Calculated properties

DFT-r2SCAN predicts that a N4 Sc1 Y1 Zr2(011̄5) slab (space group R3̄m) has an E_surf of 1.78 J/m^2.

a learned potential, harmonic, on a structure that the potential relaxed and DFT didn't predicts that KBa7Fe2Ti3Nb3O24 (space group R3m) has a wavenumber of the lowest-lying q = 0 optical phonon computed with an ML potential (negative for an unstable mode) of -54 1/cm, a maximum phonon frequency at Γ from a machine-learned interatomic potential (no NAC) of 828 1/cm, a MLIP-predicted frequency of the softest cell-doubling mode (negative for an unstable mode) of -56 1/cm, a MLIP minimum phonon frequency ω_min (negative if imaginary, otherwise 0) of -56 1/cm and a highest phonon wavenumber calculated with a machine-learning force field of 835 1/cm.

r²SCAN+rVV10 gives H6 Pd1 Sr1 (space group F4̄3m) a B0 of 28 GPa.

DFT-r2SCAN gives Ti3WC4 (space group P63/mmc) an E_form of -0.80 eV/atom.

DFT-r2SCAN gives Be1 Ge1 N2 (space group Pna2₁) a B0 of 208 GPa.

DFT-r2SCAN gives Be1 S4 Zn3 (space group Pmn2₁) a net spin moment of 0.00 μB/atom.

DFT-r2SCAN gives Fe1 Ta2 W1 (space group Fm3̄m) an E_form of -0.01 eV/atom.

DFT-r2SCAN gives Li1 Se2 Zr1 (space group P6₃/mmc) a net spin moment of 0.00 μB/atom.

Boltzmann equation in PET-MAD, on a structure that the potential relaxed and DFT didn't predicts that As2 Bi1 Cs4 Rb1 Si1 (space group P2₁/m) (temperature: 300) has a mean LTC at 300 K (phonon Boltzmann equation, machine-learned force field) of 0.24 W m⁻¹ K⁻¹, a MLIP-BTE lattice thermal conductivity κL in the best-conducting direction at 300 K of 0.33 W m⁻¹ K⁻¹, a lattice thermal conductivity along the least conductive direction at 300 K (BTE, machine-learned potential) of 0.18 W m⁻¹ K⁻¹, a κL,max/κL,min at 300 K (MLIP, BTE) of 1.82, a mean phonon thermal conductivity κph at 300 K for isotopically pure material (Boltzmann transport, machine-learned force field) of 0.27 W m⁻¹ K⁻¹ and a MLIP-BTE average phonon linewidth normalized by frequency at 300 K of 5.88 %.

DFT-PBEsol gives RhPdAl2 (space group Fm-3m) an E_form of -0.94 eV/atom.

DFT-r2SCAN predicts that La2 P2 S2 Si1 (space group Imma) has an atomic volume of 25.7 Å³/atom.

Measurements on Co3O4 (Fd-3m) find a shear modulus of 83.7 GPa (polycrystal, 295 K, resonant ultrasound spectroscopy) and a Young's modulus of 219 GPa (polycrystal, 295 K, resonant ultrasound spectroscopy). r²SCAN+U gives cubic Co₃O₄ a shear modulus μ of 89 GPa and a Young's modulus of 235 GPa.

the Boltzmann equation for a metal (on r²SCAN's electron-phonon coupling, with PBEsol's spin-orbit correction) gives ordered Hf₀.₇₅Zr₀.₂₅B (space group Pmm2) (spin-orbit: if heavy) a ρph(300 K) from r2SCAN with any SOC correction of 19.31 uOhm cm, a phonon contribution to the resistivity at T = 300 K along the best-conducting axis of 11.06 uOhm cm, a ratio of the largest to the smallest principal resistivity of 3.27, a r2SCAN electron mean free path at 300 K, including any spin-orbit correction of 6.4 nm, an electron transport relaxation time τtr at 300 K (Drude model, r2SCAN, incl. any SOC correction) of 10.5 fs and a r2SCAN resistivity of a square wire of width 8 nm at 300 K, including any spin-orbit correction of 15.5 uOhm cm.

DFT-r2SCAN predicts that O12 Sr4 Ta3 Ti1 (space group P4/mmm) has a resistivity × mean free path (ρλ) of 17.9 10⁻¹⁶ Ω m², a best-axis resistivity scaling figure of merit ρ0 × λ of 16.6 10⁻¹⁶ Ω m², a ρλ along the worst axis of 21.2 10⁻¹⁶ Ω m² and a majority-minus-minority spin polarisation of the current of 0.00 %.

HSE06 with independent particles predicts that Cu1 Ge2 Ir1 Ti2 (space group I4̄2d) (wavelength: 193) has an optical absorption coefficient at 193 nm (HSE06 bands) of 146.88 per μm and an ε∞ (HSE06-IPA) of 17.76.

DFT-r2SCAN predicts that Cs6 O7 Sn2 (space group P2₁/c) has a mass density of 4.93 g/cm3, an energy relative to competing phases of 15 meV per atom and an atomisation energy per atom of 3.69 eV/atom.

r²SCAN+rVV10 predicts that O5 S2 Ti2 Y2 (space group I4/mmm) has a shear modulus μ of 68 GPa and a Young's modulus of 178 GPa.

Ziman's formula (on r²SCAN's electron-phonon coupling, with PBEsol's spin-orbit correction) gives C1 Hf2 N1 (space group R3̄m) a temperature coefficient of the phonon-limited resistivity at 300 K (r2SCAN, with any spin-orbit correction) of 0.457 % per K.

strained cells' levels (r²SCAN, without spin-orbit coupling) gives Ru2 Si1 Zr1 (space group Fm3̄m) (temperature: 900, bands: hse06, carriers: holes, doping: 19) a DP constant for holes of 2.7 eV.

strained cells' levels (r²SCAN, without spin-orbit coupling) predicts that Cu2 S2 Se2 Si1 Zn1 (space group C2) has a DP constant for holes of 1.6 eV.

HSE06 with spin-orbit coupling gives I3 P1 Sb2 Te3 (space group P31m) an overall proportion of CBM spin polarization along one axis from HSE06 of 50 %, a valley splitting at the valence band maximum (HSE06) of 0.000 meV and a direct–fundamental bandgap difference ΔEg in HSE06 with SOC of 0.01 eV.

In the lab, Mo2 O8 Zr1 (C2/c) shows a volume of 13.00 Å³/atom (diffraction). vdW-DF3-opt2 predicts that Mo2 O8 Zr1 (space group C2/m) has an atomic volume of 14.8 Å³/atom.

DFT-r2SCAN predicts that Bi1 Ca1 Na1 (space group F4̄3m) has a shear modulus μ of 17 GPa and a Young's modulus of 42 GPa.

r²SCAN+rVV10 predicts that a Mo2 Nb1 Tc3(011̄4) slab (space group P3̄m1) has an E_surf of 3.23 J/m^2.

DFT-r2SCAN predicts that K3 O12 Rb1 Ta4 (space group P4/mmm) has an E_form of -2.90 eV/atom.

DFT-r2SCAN predicts that Ca1 Cu1 Zn2 (space group Cmcm) has a B0 of 48 GPa.

r²SCAN+D4 gives O2 Te1 (space group P2₁2₁2₁) a net spin moment of 0.00 μB/atom.

r²SCAN+rVV10 gives Mg3Si(BO3)2(CO3)2 (space group R-3) a mass density of 3.26 g/cm3, an energy relative to competing phases of 26 meV per atom and an atomisation energy per atom of 6.16 eV/atom.

DFT-r2SCAN gives O4 Pb3 Zn1 (space group I4̄3m) an E_form of -0.90 eV/atom.

PBEsol+U predicts that MnV5O12 (space group C2/m) (remark: without LO-TO splitting) has an ω_max(Γ) of 945 1/cm.

r²SCAN, Reuss's bound at 300 K gives B5 Th1 Y1 (space group Pnma) a bulk modulus in the Reuss approximation at T = 300 K from the r2SCAN meta-GGA of 134.4 GPa.

vdW-DF-cx gives TaTe5 (space group Cmcm) an atomic volume of 29.8 Å³/atom.